DFT results

Q: What does DFT (r2SCAN) give for tetragonal LiTcAs in No. 129 (remark: the magnetic order is undecided)?
A: The largest atomic moment is 0.75 μB, the magnetisation is 0.00 T, the size of the spin polarisation at Fermi level is 0.0 % and the lead of parallel spins over the best other order is -1 meV per magnetic atom.

Q: What does r2SCAN+U give for LiCrV2O4 in P2/c?
A: The largest atomic moment is 2.43 μB, the magnetisation is 0.00 T and the lead of parallel spins over the best other order is -236 meV per magnetic atom.

Task: estimate the DFT (r2SCAN) result for tetragonal ZrFeIr3Pt in No. 139.
Answer: largest atomic moment 3.18 μB, magnetisation 0.00 T, size of the spin polarisation at Fermi level 0.0 % and lead of parallel spins over the best other order -94 meV per magnetic atom

Task: estimate the r2SCAN+U result for rhombohedral NiAuF6 in No. 148.
Answer: largest atomic moment 1.66 μB, magnetisation 0.12 T and lead of parallel spins over the best other order 4 meV per magnetic atom

Q: What does DFT (r2SCAN) give for rhombohedral LiOsF6 in No. 148?
A: The largest atomic moment is 1.41 μB, the magnetisation is 0.00 T and the lead of parallel spins over the best other order is -2 meV per magnetic atom.

Q: What does DFT (r2SCAN) give for La2FeSb4 in P-421m?
A: The largest atomic moment is 2.86 μB, the magnetisation is 0.00 T, the size of the spin polarisation at Fermi level is 0.0 % and the lead of parallel spins over the best other order is -170 meV per magnetic atom.

Task: estimate the DFT (r2SCAN) result for Li2FeF4 in P-1 (remark: the magnetic order is undecided).
Answer: largest atomic moment 3.39 μB, magnetisation 0.40 T and lead of parallel spins over the best other order -11 meV per magnetic atom

Task: estimate the r2SCAN+rVV10 result for Mn2CoSi in Pnma.
Answer: largest atomic moment 3.06 μB, magnetisation 0.00 T, size of the spin polarisation at Fermi level 0.0 % and lead of parallel spins over the best other order -27 meV per magnetic atom

Q: What does DFT (r2SCAN) give for tetragonal TiIrH in No. 123?
A: The largest atomic moment is 0.37 μB, the magnetisation is 0.00 T, the size of the spin polarisation at Fermi level is 0.0 % and the lead of parallel spins over the best other order is -10 meV per magnetic atom.

Q: What does hybrid DFT (HSE06) give for rhombohedral CsPdF3 in No. 166?
A: The largest atomic moment is 1.43 μB and the magnetisation is 0.13 T.

Task: estimate the DFT (r2SCAN) result for tetragonal Ce2Co5P3 in No. 99.
Answer: largest atomic moment 1.61 μB, magnetisation 0.07 T and size of the spin polarisation at Fermi level 65 %

Q: What does DFT (r2SCAN) give for HfVC in P4/nmm?
A: The largest atomic moment is 0.84 μB, the magnetisation is 0.00 T, the size of the spin polarisation at Fermi level is 0.0 % and the lead of parallel spins over the best other order is -37 meV per magnetic atom.

Q: What does r2SCAN+rVV10 give for triclinic Cu7O8 in No. 2?
A: The largest atomic moment is 0.55 μB, the magnetisation is 0.08 T and the size of the spin polarisation at Fermi level is 42 %.

Task: estimate the DFT (r2SCAN) result for spinel AlV2O4 in No. 227.
Answer: largest atomic moment 1.77 μB, magnetisation 0.00 T, size of the spin polarisation at Fermi level 0.0 % and lead of parallel spins over the best other order -219 meV per magnetic atom

Q: What does r2SCAN+rVV10 give for monoclinic Cu2Fe2SeS3 in No. 5?
A: The largest atomic moment is 3.34 μB, the magnetisation is 0.00 T and the lead of parallel spins over the best other order is -388 meV per magnetic atom.

Task: estimate the DFT (r2SCAN) result for rhombohedral La2Ni6Cu11 in No. 166.
Answer: largest atomic moment 0.13 μB, magnetisation 0.03 T, size of the spin polarisation at Fermi level 4 % and lead of parallel spins over the best other order 1 meV per magnetic atom

Task: estimate the DFT (r2SCAN) result for CuCrS2 in R-3m.
Answer: largest atomic moment 2.77 μB, magnetisation 0.00 T and lead of parallel spins over the best other order -2 meV per magnetic atom
Experimentally, CuCrS2 (R3m) has an ordered moment of 2.37 μB (for Cr, by neutron diffraction).

Q: What does DFT (PBE) give for monoclinic NiS2O7 in No. 4?
A: The largest atomic moment is 1.62 μB, the magnetisation is 0.00 T and the lead of parallel spins over the best other order is -15 meV per magnetic atom.

Q: What does r2SCAN+rVV10 give for orthorhombic NaCuF4 in No. 36?
A: The largest atomic moment is 1.12 μB, the magnetisation is 0.00 T and the lead of parallel spins over the best other order is -228 meV per magnetic atom.

Task: estimate the r2SCAN+U result for cubic ZnCoAl4O8 in No. 216.
Answer: largest atomic moment 2.49 μB, magnetisation 0.00 T and lead of parallel spins over the best other order -3 meV per magnetic atom

Q: What does r2SCAN+U+rVV10 give for monoclinic VCl4 in No. 13 (remark: the magnetic order is undecided)?
A: The largest atomic moment is 0.96 μB, the magnetisation is 0.10 T and the lead of parallel spins over the best other order is 0.0 meV per magnetic atom.

Q: What does r2SCAN+U give for cubic NiMnF6 in No. 225?
A: The largest atomic moment is 2.58 μB, the magnetisation is 0.54 T and the lead of parallel spins over the best other order is 30.9 meV per magnetic atom.
Experimentally, NiMnF6 (LiSbF6 type, R-3) has a saturation moment per atom of 0.569 μB (4.2 K, magnetization vs 1/H).

Q: What does DFT (PBE) give for triclinic AgMnF4 in No. 2?
A: The largest atomic moment is 3.18 μB, the magnetisation is 0.50 T and the lead of parallel spins over the best other order is 8 meV per magnetic atom.

Task: estimate the DFT (r2SCAN) result for tetragonal Ti2MnSi2 in No. 127.
Answer: largest atomic moment 3.13 μB, magnetisation 0.34 T, size of the spin polarisation at Fermi level 12 % and lead of parallel spins over the best other order 83 meV per magnetic atom

Task: estimate the DFT (PBE) result for TlMnZrF7 in Cmcm.
Answer: largest atomic moment 4.24 μB, magnetisation 0.00 T and lead of parallel spins over the best other order -1 meV per magnetic atom

Q: What does r2SCAN+rVV10 give for tetragonal EuBeSiO4 in No. 82?
A: The largest atomic moment is 6.76 μB, the magnetisation is 0.95 T and the lead of parallel spins over the best other order is 1.3 meV per magnetic atom.

Q: What does DFT (r2SCAN) give for cubic Mn2CoSn in No. 216?
A: The largest atomic moment is 3.63 μB, the magnetisation is 0.00 T, the size of the spin polarisation at Fermi level is 0.0 % and the lead of parallel spins over the best other order is -22 meV per magnetic atom.
Experimentally, it has a saturation moment per atom of 0.745 μB (polycrystal, 5 K, SQUID).

Task: estimate the DFT (PBE) result for tetragonal TiFe2As in No. 139.
Answer: largest atomic moment 0.95 μB, magnetisation 0.00 T, size of the spin polarisation at Fermi level 0.0 % and lead of parallel spins over the best other order -22 meV per magnetic atom

Q: What does DFT (r2SCAN) give for rhombohedral BaBiNiRuO6 in No. 146?
A: The largest atomic moment is 1.62 μB, the magnetisation is 0.00 T and the lead of parallel spins over the best other order is -24 meV per magnetic atom.

Q: What does DFT (r2SCAN) give for orthorhombic Ni4Rh5H3 in No. 71?
A: The largest atomic moment is 0.89 μB, the magnetisation is 0.73 T, the size of the spin polarisation at Fermi level is 50 % and the lead of parallel spins over the best other order is 47 meV per magnetic atom.

Q: What does DFT (r2SCAN) give for orthorhombic Cs2CuO2 in No. 71?
A: The largest atomic moment is 0.53 μB, the magnetisation is 0.00 T and the lead of parallel spins over the best other order is -16 meV per magnetic atom.

Q: What does DFT (r2SCAN) give for orthorhombic KNi4Se4 in No. 65 (remark: the magnetic order is undecided)?
A: The largest atomic moment is 0.94 μB, the magnetisation is 0.00 T, the size of the spin polarisation at Fermi level is 0.0 % and the lead of parallel spins over the best other order is -2 meV per magnetic atom.